- WSe$_3$ [P4/ncc], -1% isotropic strain within the (001) plane: GFN1-xTB (tight binding) (remark: doubtful: it relaxed to a cell whose proportions differ from the given one's by over 8%) volume per atom 26.2 A^3/atom
- cubic Rb$_2$KGaF$_6$: revPBE volume per atom 19.0 A^3/atom
- TiTaSi$_2$ [Pmm2]: PET-OMAD-S (machine-learned potential) (remark: doubtful: it relaxed to a cell whose proportions differ from the given one's by over 8%) volume per atom 15.1 A^3/atom
- Mg$_2$Cl$_3$Br [P$\bar{6}$m2]: PBE volume per atom 27.6 A^3/atom
- monoclinic WO3 [P21/c]: PET-MAD-S 1.6 (machine-learned potential) volume per atom 13.6 A^3/atom [lab value: volume = 13.24 Å³/atom (diffraction)]
- cubic Ti$_2$C, -0.5% isotropic strain within the (001) plane: PBEsol volume per atom 13.0 A^3/atom
- anti-CdI2-type Ti2O [P-3m1], +1% biaxial strain in the (0001) plane: PET-MAD-S 1.6 (machine-learned potential) volume per atom 12.3 A^3/atom
- Na$_2$Si$_2$O$_5$ [P4/mmm], +1% isotropic strain within the (100) plane: MACE-MPA-0+D3(BJ) (machine-learned potential) volume per atom 9.7 A^3/atom [lab value: unstrained Na2Si2O5 (P21/c): volume = 13.09 Å³/atom (diffraction)]
- Cd$_2$HgF$_6$ [C2/m]: PBEsol volume per atom 13.5 A^3/atom
- Zr$_3$Si$_3$N$_8$ [R$\bar{3}$m], uniaxially strained by +0.5% along [11$\bar{2}$0]: PET-OMAD-S (machine-learned potential) volume per atom 10.8 A^3/atom
- MgSnS$_2$ [P4/mmm]: PET-OMat-S (machine-learned potential) volume per atom 21.9 A^3/atom
- SbVSe$_2$Te$_2$ [P2/m]: PBEsol volume per atom 25.6 A^3/atom
- vacancy-ordered double perovskite K$_2$PtBr$_6$ [Fm$\bar{3}$m], +3% isotropic strain within the (001) plane: LDA volume per atom 28.2 A^3/atom [lab value: unstrained K2PtBr6 (Fm-3m): volume = 30.80 Å³/atom (diffraction)]
- Co$_3$Ni$_5$B$_4$ [Amm2], -1% isotropic strain within the (001) plane: PET-OMat-S (machine-learned potential) volume per atom 8.6 A^3/atom
- GeTiO$_4$ [P$\bar{4}$2$_1$m]: PBE volume per atom 10.3 A^3/atom
- GeSi2N4 [Pm], -1.5% biaxial strain in the (100) plane: PBE volume per atom 11.1 A^3/atom